We ran r2SCAN on tetragonal GeNi6Ga (space group P4/mmm) and found that its volume is 11.1 Å³ per atom.
When hexagonal zirconium monoxide (under 5 GPa pressure) is calculated with HSE06, the theoretical band gap is 0.00 eV.
We ran PBEsol on cubic Hf3Pt (space group Pm-3n) and found that its lowest optical phonon at the zone centre (negative if imaginary) is 75.88 cm⁻¹.
When triclinic C52H46O4 (space group P-1) (under 3 GPa pressure) is calculated with r²SCAN+D3(BJ) (remark: without LO-TO splitting), the highest zone-center phonon is 3279 cm⁻¹.
When orthorhombic In3BP3As (space group Amm2) is calculated with PET-OMat-S (machine-learned potential) (remark: without LO-TO splitting), the highest zone-center phonon is 570 cm⁻¹.
When orthorhombic Rb2PbSe2 (space group Ibam) (in the unit cell of Rb2PbTe2) is calculated with PBEsol, the theoretical band gap is 1.52 eV.
We ran HSE06 on trigonal Hf2PtNi3Al2 (space group P3m1) and found that its density of states within about 0.2 eV of the Fermi level is 0.431 states/eV per atom.
We ran MACE-MPA-0 (machine-learned potential) on rhombohedral ordered IrAsTe0.75Se0.25 (space group R3) and found that its formation energy is -0.44 eV per atom.
We ran GW (G0W0@r²SCAN) on tetragonal CsAgCdSe2 (space group I-4m2) (in the unit cell of CsAgCdTe2) and found that its reflectance at 589 nm is 17.63 %, its refractive index at 589 nm is 2.426, its extinction coefficient at 589 nm is 0.209, its refractive index at 193 nm is 2.228 and its extinction coefficient at 193 nm is 1.384.
When cubic Ca2WInO6 (space group Fm-3m) (under 4 GPa pressure) is calculated with TM (remark: doubtful: the average over energy may be far from the value at the Fermi level itself, and can even change the other way), the density of states within about 0.2 eV of the Fermi level is 0.709 states/eV per atom.
We ran SevenNet-l3i5+D3(BJ) (machine-learned potential) on rhombohedral Bi2SbGaS6 (space group R3m) (under 3 GPa pressure) and found that its volume is 21.5 Å³ per atom.
When La8P4Se2S (space group C2/m) is calculated with HSE12+SOC, the theoretical band gap is 0.00 eV.
When trigonal ZrTiVN3 (space group P3m1) ((0001) in-plane biaxial strain of +2.4%, no out-of-plane cell relaxation) is calculated with PBEsol, the density of states within about 0.2 eV of the Fermi level is 0.553 states/eV per atom, the energy relative to the unstrained cell is 21.52 meV/atom and the mean in-plane stress, positive in tension is 14.04 GPa.
When tetragonal GdNiPb2 (space group P4/nmm) is calculated with r2SCAN, the magnetic moment is 1.80 μB per atom.
We ran HSEsol on monoclinic GdIn4 (space group P21/m) and found that its density of states within about 0.2 eV of the Fermi level is 0.336 states/eV per atom, its spin polarisation near the Fermi level is -6.65 % and its largest spin moment on one atom is 7.231 μB.
We ran PBEsol on rhombohedral LiMnC2O6 (space group R-3) and found that its density of states within about 0.2 eV of the Fermi level is 0.523 states/eV per atom, its spin polarisation near the Fermi level is 100 % and its largest spin moment on one atom is 3.444 μB.
When monoclinic ordered As2Te1.5S1.5 (space group Cm) is calculated with r²SCAN+D3(BJ), the formation energy is -0.06 eV per atom.
When trigonal Ta3CrAl2C2 (space group P3m1) ((0001)-plane biaxial strain: +3%) is calculated with SOGGA, the theoretical band gap is 0.00 eV.
When beta-molybdenum digermanide (+1.5% [100] uniaxial strain) is calculated with PBEsol, the density of states within about 0.2 eV of the Fermi level is 0.233 states/eV per atom, the mean Fermi velocity is 3.932 10⁵ m/s, the energy relative to the unstrained cell is 2.832 meV/atom and the uniaxial stress, positive in tension is 4.145 GPa.
When ScIrRh2 (space group P4/mmm) is calculated with HSEsol, the density of states within about 0.2 eV of the Fermi level is 0.662 states/eV per atom and the mean Fermi velocity is 5.155 10⁵ m/s.
When trigonal Li3AgLu4Se8 (space group P-3m1) is calculated with PBEsol, the onset of strong absorption (10 per μm) is 2.165 eV, the reflectance at 589 nm is 33.15 %, the refractive index at 589 nm is 3.668, the extinction coefficient at 589 nm is 0.399, the refractive index at 193 nm is 2.203 and the extinction coefficient at 193 nm is 2.128.
When hexagonal yttrium monocarbide (space group P63/mmc) is calculated with PBEsol, the volume is 16.2 Å³ per atom.
Experiment gives unstrained LaF3 (P-3c1) a band gap of 10.0 eV (approximate). When hexagonal lanthanum fluoride (space group P63/mmc) (+2% [0001] uniaxial strain) is calculated with TASK, the theoretical band gap is 7.54 eV.
When Sr3ZnO4 (space group Pm-3m) is calculated with MACE-MPA-0 (machine-learned potential), the lowest optical phonon at the zone centre (negative if imaginary) is -221.4 cm⁻¹.
Experimentally, N2O5 (P63/mmc) at ambient pressure has a volume of 11.89 Å³/atom (diffraction). We ran r²SCAN+D3(BJ) on nitronium nitrate (N2O5) (space group P63/mmc) (at 1 GPa) and found that its volume is 11.0 Å³ per atom.
When Pd4CuAgSn2 (space group P4/nmm) is calculated with TPSS, the density of states within about 0.4 eV of the Fermi level is 0.400 states/eV per atom.
We ran PBEsol+SOC on cubic TiPt2Al (space group Fm-3m) and found that its density of states within about 0.2 eV of the Fermi level is 0.845 states/eV per atom.
When cubic IrSi2 (space group Fm-3m) is calculated with PBEsol, the formation energy is -0.55 eV per atom.
Measurements on unstrained AuSn (P63/mmc) find a volume of 22.35 Å³/atom (diffraction). When δ-AuSn (space group P63/mmc) (+2% biaxial strain in the (0001) plane) is calculated with CHGNet 0.3.0 (machine-learned potential), the volume is 24.3 Å³ per atom.
We ran MACE-MPA-0 (machine-learned potential) on orthorhombic Ti3NbMn4 (space group Pmmm) and found that its formation energy is -0.28 eV per atom.
When tetragonal YLuCr2O8 (space group I-4m2) (FM state) is calculated with optB86b-vdW, the magnetic moment is 0.17 μB per atom.
We ran vdW-DF2 on γ′-tetracobalt nitride (under 16 GPa pressure) and found that its magnetic moment is 1.22 μB per atom.